According to N12, a neutral Ga antisite on the Pd site in GaPdRuHf in No. 119 (relative to the pure elements, supercell of 32 atoms) (remark: doubtful: it includes the strain energy of another functional's geometry) has a formation energy of 1.52 eV.

According to HSE06, the (001) surface of MnSi2 in I4/mmm (11.0 Å film) (remark: doubtful: it includes the strain energy of another functional's geometry) has a surface energy per unit area of 1.70 J/m2.

According to r2SCAN+rVV10, a 2D sheet of PtSn2Se6 in No. 148 (2 monolayers) has an E_vac − E_CBM of 4.77 eV.

According to r2SCAN, Zn4SSeTe2 in No. 82 has an a of 5.824 Å and a c of 11.61 Å.

According to PBEsol, an In atom occupying an Au lattice site in Au2MgSrGe2 in No. 12 (1 out of 8) has an electronic DOS in a window of about ±0.4 eV centered on the Fermi energy of 0.376 states/eV per atom.

According to MACE-MPA-0 (machine-learned potential), MoO2(311) in No. 225 (8.9 Å thick) has a surface energy per unit area of 1.33 J/m2.

At the HSE06 level, GaBiO3(001) in No. 54 (5.0 Å thick) shows an ionization potential (IP) of 5.93 eV.

At the mTASK level, SnAl2MgAs4 in No. 121 shows a directionally averaged hole effective mass (harmonic mean) of 0.318 m0.

According to r2SCAN+SOC, Ta15GeCo8 in No. 44 (remark: doubtful: the average over energy may be far from the value at the Fermi level itself, and can even change the other way) has an electronic DOS in a window of about ±0.4 eV centered on the Fermi energy of 0.857 states/eV per atom.

At the LDA level, an As atom occupying a S lattice site in AuAgS in No. 11 (1 out of 12) (remark: doubtful: it includes the strain energy of another functional's geometry) shows a ΔE_sub of 1.12 eV.

At the r2SCAN level, a Ga atom occupying a Mg lattice site in MgO in No. 225 (1 out of 16) shows an a of 4.225 Å, an average of the 6 shortest interatomic distances from the doping site of 2.185 Å and a relative change in volume per atom of 2.163 %.

At the N12 level, a Ta atom occupying an In lattice site in chalcopyrite InCuTe2 (1 out of 8) (remark: doubtful: it includes the strain energy of another functional's geometry) shows a ΔE_sub of 2.57 eV.

According to PBEsol, a (110) film of Sr4Ca3 (about 10 Å thick ({110} on the underlying cubic axes), with Y for the outermost Ca) has an electronic DOS in a window of about ±0.2 eV centered on the Fermi energy of 1.817 states/eV per atom.

According to LDA, Pd7Fe5(100) in No. 12 (13.2 Å thick) (remark: doubtful: it includes the strain energy of another functional's geometry) has a surface energy per unit area of 2.66 J/m2.

At the AM05 level, Cd2RuC6N6 in No. 162 shows a calculated max. energy gap near E_F of 2.596 eV and a calculated ε(lowest unoccupied) − ε(highest occupied) of 2.596 eV.

In the lab, TaLi3O4 (C2/c) shows a smallest direct gap of 4.85 eV (diffuse reflectance). At the r2SCAN+D3(BJ)-ATM level, beta-TaLi3O4 in No. 15 shows a calculated max. energy gap near E_F of 5.141 eV and a calculated ε(lowest unoccupied) − ε(highest occupied) of 5.141 eV.

According to r2SCAN, a neutral Cu vacancy in CuAgPt2Sc4 in No. 166 (relative to the pure elements, supercell of 32 atoms) has a formation energy of 0.53 eV.

At the HSE06 level, a neutral Ga vacancy in GaRu2P in No. 123 (32 atoms per supercell) (remark: doubtful: the average over energy may be far from the value at the Fermi level itself, and can even change the other way) shows an electronic DOS in a window of about ±0.4 eV centered on the Fermi energy of 0.225 states/eV per atom.

At the LDA level, a neutral Ga vacancy in InGaAl2P4 in R3m (32-atom cell, from the pure elements) (remark: doubtful: it includes the strain energy of another functional's geometry) shows a formation energy of 4.35 eV.

According to LDA, Al2InNAs2(010) in No. 8 (7.5 Å thick) has an ionization potential (IP) of 5.16 eV.

According to HSEsol, Ca3BaSe4(110) in No. 123 (9.2 Å thick) has an ionization potential (IP) of 4.97 eV.

At the r2SCAN+rVV10 level, a neutral Si vacancy (3-fold site) in Ni2Zr3Si4 in No. 12 (relative to the pure elements, supercell of 27 atoms) shows a formation energy of 2.37 eV.

At the r2SCAN level, a neutral N vacancy (site 2 of 5) in Ga7AlN5P3 in Pm (32-atom cell) shows a mean radial shift ⟨Δr⟩ of the defect's first neighbours (negative if inward) of -0.039 Å and a largest atomic shift in the host crystal of 0.693 Å.

At the r2SCAN level, La3Al4Ge2 in C2/m shows an electronic DOS in a window of about ±0.4 eV centered on the Fermi energy of 0.354 states/eV per atom.

According to r2SCAN+rVV10, an Al atom occupying a Fe lattice site in Pt3Co3Fe2 in No. 47 (1 out of 8) has an electronic DOS in a window of about ±0.4 eV centered on the Fermi energy of 0.605 states/eV per atom, a spin polarisation of the electronic states near the Fermi level of -57.49 %, a net spin magnetic moment per cell of 48.99 μ_B and a maximum local spin moment of 3.310 μ_B.

According to DD-PBE0, a neutral In antisite on the Al site in Al2Ga3InP6 in No. 5 (36 atoms per supercell) has a calculated max. energy gap near E_F of 2.167 eV and a calculated ε(lowest unoccupied) − ε(highest occupied) of 2.167 eV.

According to r2SCAN, Pt4Ta3 in No. 139 has an a of 3.365 Å, a c of 20.37 Å, a ρ_calc of 19.05 g/cm3, a mean NN distance of 2.719 Å and a shortest interatomic distance d_min of 2.698 Å.

According to r2SCAN, a neutral Cr vacancy in Ru5CrSi4 in No. 123 (relative to the pure elements, supercell of 40 atoms) (remark: not the ground state) has a formation energy of 1.44 eV.

According to r2SCAN+SOC, Rh2Ti(100) in No. 62 (10.5 Å thick) has an electronic DOS in a window of about ±0.2 eV centered on the Fermi energy of 0.718 states/eV per atom.

According to vdW-DF2, a neutral O vacancy (5-fold site) in ZnCuBa2O4 in No. 123 (relative to the pure elements, supercell of 32 atoms) has a formation energy of 3.89 eV.

At the r2SCAN level, Ga3BNAs3 in Cm shows a formation enthalpy of -0.14 eV atom⁻¹.

At the HSE06 level, a neutral Sn antisite on the Ge site (site 3 of 3) in SnGe3S2Se2 in No. 160 (32 atoms per supercell) shows a calculated ε(lowest unoccupied) − ε(highest occupied) of 0.188 eV.